crystal & symmetry & system & method & remark & result & measured \\
\hline
GaAl$_{5}$PAs$_{5}$ & Cm, No. 8 & lattice parameters set to InAl$_{5}$PAs$_{5}$ values & r²SCAN & doubtful & effective mass of electrons 0.33 m₀ & - \\
ReSeTe & Pm, No. 6 & - & optB88-vdW & - & calculated E$_{g}$ 0.00 eV & - \\
BaCaTi$_{2}$O$_{6}$ & Fm$\bar{3}$m, No. 225 & +3% biaxial (110) strain at constant perpendicular cell length & GGA-PBEsol & - & lowest optical phonon frequency at Γ (imaginary shown as negative) -250.2 cm⁻¹ & - \\
TiNb$_{3}$Cu$_{6}$Al$_{2}$ & P$\bar{3}$m1, No. 164 & - & r²SCAN & - & density of states within about 0.4 eV of the Fermi energy 0.652 states/eV per atom & - \\
Sc$_{3}$Ga$_{5}$BAl$_{3}$N$_{12}$ & P31m, No. 157 & (10$\bar{1}$0) in-plane biaxial strain of -1% & r²SCAN & - & E$_{strained}$ − E$_{unstrained}$ 2.548 meV atom⁻¹; mean in-plane stress (negative in compression) -3.603 GPa & - \\
Mg$_{6}$SnAs & Amm2, No. 38 & - & PET-OMat-S (machine-learned potential) & without LO-TO splitting & highest phonon wavenumber at q = 0 (without LO–TO splitting) 281 cm⁻¹ & - \\
CaOsO2Te & P4/mmm & - & SevenNet-0 (machine-learned potential) & without LO-TO splitting & highest phonon wavenumber at q = 0 (without LO–TO splitting) 377 cm⁻¹ & - \\
InSb & - & ε_[111] = -1%, uniaxial & r²SCAN & without LO-TO splitting & highest phonon wavenumber at q = 0 (without LO–TO splitting) 176 cm⁻¹ & unstrained InSb (zincblende, F-43m): highest zone-centre phonon 179.6 cm⁻¹ (300 K, polarized micro-Raman) \\
B-Ta$_{2}$O$_{5}$ & - & (001) in-plane biaxial strain of -1.2% & GGA-PBEsol & - & effective mass of electrons 1.50 m₀ & - \\
FeB-type LaSi & - & under an applied pressure of 1 GPa & GGA-PBEsol & - & V/N 24.4 Å³/atom & LaSi (Pnma) at ambient pressure: volume 25.16 Å³/atom (diffraction) \\
MgCdZn2O4 & Pmm2 & -3% biaxial strain in the (100) plane & DFT-LDA & doubtful & ⟨ε$_{∞}$⟩ 5.158; polarization-averaged long-wavelength refractive index 2.271 & - \\
In$_{2}$MnPbTe$_{4}$ & I$\bar{4}$2m, No. 121 & - & PET-OMat-S (machine-learned potential) & - & heat of formation -0.17 eV/atom & - \\
SrScIr$_{4}$ & F$\bar{4}$3m, No. 216 & (001) in-plane biaxial strain of +1.5% & GGA-PBE & - & density of states within about 0.2 eV of the Fermi energy 0.863 states/eV per atom & - \\
SrFeOTe & Cmcm, No. 63 & - & GGA-PBEsol & - & magnetic moment 0.73 μB per atom & - \\
BaNa$_{2}$S$_{2}$ & P$\bar{3}$m1, No. 164 & - & GGA-PBEsol & - & mass density 3.118 g/cm3; average nearest-neighbor distance 2.874 Å; a-axis length 4.542 Å; c 7.375 Å; average distance from the Na site to its 4 nearest neighbors 2.810 Å & - \\
InB2N2P & Cm & - & r²SCAN & doubtful & hole effective mass m$_{h}$* harmonically averaged over directions 0.543 m₀ & - \\
TlI & F-43m & - & rev-vdW-DF2 & - & V/N 59.9 Å³/atom & TlI (Pm-3m): volume 36.99 Å³/atom (diffraction) \\
ordered Sn$_{0.25}$Ge$_{0.75}$ & R3m, No. 160 & - & PET-OMAD-S (machine-learned potential) & - & V/N 25.7 Å³/atom & - \\
Ni4B3 & C2/c & +3% biaxial strain in the (100) plane & r²SCAN & - & density of states within about 0.4 eV of the Fermi energy 0.419 states/eV per atom & - \\
MgCu$_{2}$O$_{3}$ & - & atomically thin sheet & DFT-LDA & - & average nearest-neighbor distance 1.908 Å; distance between the outermost atomic planes 0.000 Å; a-axis length 5.417 Å; cell parameter along the b axis 16.27 Å; average distance from the Cu site to its 4 nearest neighbors 1.906 Å & - \\
Co$_{3}$PtPdNi & Pmm2, No. 25 & - & PET-OMat-S (machine-learned potential) & - & G$_{VRH}$ 88.91 GPa; VRH-averaged elastic modulus E 223.5 GPa; Voigt-Reuss-Hill Poisson ratio ν$_{VRH}$ 0.257; v$_{L}$ (polycrystal) 4.792 km s⁻¹; isotropic aggregate V$_{S}$ 2.741 km s⁻¹; elastic-constant Debye temperature T$_{D}$ 390.1 K & - \\
CuAu-ordered Ga2AsSb & P-4m2 & +3% biaxial strain in the (001) plane & r²SCAN & - & E$_{strained}$ − E$_{unstrained}$ 13.89 meV atom⁻¹; mean in-plane stress (negative in compression) 2.766 GPa & - \\
TaNb$_{3}$C$_{2}$N$_{2}$ & I4/mmm, No. 139 & (001) in-plane biaxial strain of -0.5% & r²SCAN & - & density of states within about 0.2 eV of the Fermi energy 0.396 states/eV per atom; E$_{strained}$ − E$_{unstrained}$ 1.362 meV atom⁻¹; mean in-plane stress (negative in compression) -4.023 GPa & - \\
TiNiGe$_{2}$ & Pmn2$_{1}$, No. 31 & - & GGA-PBEsol & - & V/N 14.3 Å³/atom & - \\